First-principles data

HSE06+D3 predicts that copper zirconium chloride (Cu₂ZrCl₆) [R-3] has a net magnetic moment μ of 0.00 μB/atom.

DFT (PBE) gives AgLiGeO₃ [P2₁] a net magnetic moment μ of 0.00 μB/atom.

r2SCAN meta-GGA gives MnPtSi [Pnma] a net magnetic moment μ of 1.17 μB/atom. Measurements on MnPtSi (Pnma) find a saturation moment per atom of 0.9667 μB (powder, in a saturating field, 1.8 K, SQUID magnetometry).

r2SCAN meta-GGA predicts that thallium uranium oxide (TlU₂O₆) [Fm-3m] (remark: the magnetic order is undecided) has a net magnetic moment μ of 0.11 μB/atom.

r2SCAN meta-GGA gives CePd2As2 [I4/mmm] a net magnetic moment μ of 0.00 μB/atom. Measurements on it find a saturation moment per atom of 0.4 μB (tetragonal ThCr2Si2-type, single crystal, in a saturating field, 2 K, isothermal magnetisation).

rev-vdW-DF2 predicts that ordered In₀.₅Ga₀.₅S [P-6m2] has a net magnetic moment μ of 0.00 μB/atom.

DFT (PBE) predicts that CeIr3Si2 [Imma] has a net magnetic moment μ of 0.00 μB/atom.

DFT (PBE) gives manganese niobium oxide (Mn₃Nb₆O₁₁) [P-3m1] a net magnetic moment μ of 0.25 μB/atom.